compound  space group  system  theory  remark  result  experiment
BaSrZrSnO6  No. 216  -  rSCAN  -  calculated band-gap energy 5.35 eV  -
paraelectric LiNbO3  No. 167  -  DFT (PBE)  -  calculated band-gap energy 2.51 eV  LiNbO3 (R3c): optical gap = 3.81 eV (optical absorption)
InGaPAs  No. 160  -  DFT (PBEsol)  -  heat of formation -0.22 eV per atom  -
AuAgSn3  No. 5  +3.6% shear strain between [001] and [010]  DFT (PBE)  -  average DOS within approximately ±0.2 eV of the Fermi level 0.372 states/eV per atom  -
VN  Fm-3m  -  DFT (PBEsol)  without LO-TO splitting  highest phonon wavenumber at q = 0 (without LO–TO splitting) 392 cm⁻¹  -
TiSnS4  -  2D form, on the lattice of HfSnS4  DFT (PBE)  -  electron affinity (EA) 6.33 eV  -
LiOH  P4/nmm  +2% biaxial strain in the (001) plane, other dimensions held  PBE+D3(BJ)  -  static relative permittivity 6.4  -
L10 NiFe  P4/mmm  at 3 GPa  DFT (PBEsol)  -  total magnetic moment per atom 1.56 μB per atom  Fe0.5Ni0.5 (alloy, Fm-3m) at ambient pressure: saturation moment per atom = 1.56 μB (single crystal, 300 K, disordered, volume magnetization)
K2TaNbO6  No. 123  -  GW (G₀W₀@PBE)  -  calculated band-gap energy 2.69 eV  KTa0.5Nb0.5O3 (alloy): band gap = 3.6 eV
ZnV2O6  No. 5  -  DFT (PBEsol)  -  calculated band-gap energy 2.51 eV  optical gap = 2.09 eV (from a Tauc plot for an indirect gap, at an unstated temperature, by diffuse reflectance, on a powder)
Li2MnF6  No. 164  -  rSCAN  -  total magnetic moment per atom 0.33 μB per atom  -
RuCoPtSi6  Imm2  -  DFT (PBE)  -  a-axis lattice constant 3.877 Å; unit cell dimension b 5.926 Å; c lattice constant 11.52 Å; ρ 6.572 g/cc; mean distance to the closest neighbouring atom 2.360 Å; minimum distance from Ru to its nearest neighbors 2.443 Å  -
Sc2CO  No. 166  +1.6% biaxial strain in the (0001) plane  LAK  -  calculated band-gap energy 0.23 eV  -
cubic BaTiO3  Pm-3m  -  GW (G₀W₀@LDA)  -  calculated minimum direct band gap 3.276 eV  band gap = 3.41 eV (thermal gap from high-temperature equilibrium conductivity (above 600 C), conductivity minimum vs PO2)
Sc2CoNbO6  No. 12  -  SevenNet-l3i5 (machine-learned potential)  without LO-TO splitting  highest phonon wavenumber at q = 0 (without LO–TO splitting) 670 cm⁻¹  -
VTiCN  P4/mmm  -  LAK  -  calculated band-gap energy 0.00 eV  -
TiWAl4  No. 38  -  DFT (PBE)  -  ρ 6.000 g/cc; mean distance to the closest neighbouring atom 2.691 Å; a-axis lattice constant 3.728 Å; unit cell dimension b 3.875 Å; c lattice constant 13.01 Å; average nearest-neighbor distance at the 12-coordinate W site 2.807 Å  -
WReSe3Te  P3m1  at 6 GPa  rev-vdW-DF2  -  average DOS within approximately ±0.2 eV of the Fermi level 0.588 states/eV per atom  -
hcp Rh  No. 194  -0.5% uniaxial strain along [0001]  DFT (PBE)  -  average DOS within approximately ±0.2 eV of the Fermi level 1.740 states/eV per atom; E_strain 0.229 meV per atom; applied uniaxial stress (σ > 0 for tension) -1.532 GPa  -
Ag3Au3Sn2  No. 160  -  PW91  -  average DOS within approximately ±0.2 eV of the Fermi level 0.293 states/eV per atom  -
Na6SbBi  No. 187  +1% uniaxial strain along [1-100]  DFT (PBE)  -  atomic volume 30.9 Å³ per atom  -
Na2ZnTe2  No. 14  -  DFT (LDA)  -  atomic volume 27.4 Å³ per atom  -
LaMn2Si2  No. 139  -  LAK  -  average DOS within approximately ±0.2 eV of the Fermi level 0.593 states/eV per atom; spin polarization P close to the Fermi level -40.99 %; largest on-site spin moment 2.474 μ_B  ordered moment = 2.74 μB (for Mn, 4.2 K, neutron powder diffraction)
TaPtAl2  No. 139  -  DFT (PBEsol)  without LO-TO splitting  highest phonon wavenumber at q = 0 (without LO–TO splitting) 319 cm⁻¹  -